Simulation summary

With QSGW with the vertex, we obtain for Cu2GeS3 (space group #44) a smallest direct gap in vertex-corrected quasiparticle self-consistent GW of 0.70 eV. In the lab, Cu2GeS3 (Cc) shows a band gap of 1.59 eV (exciton photoluminescence).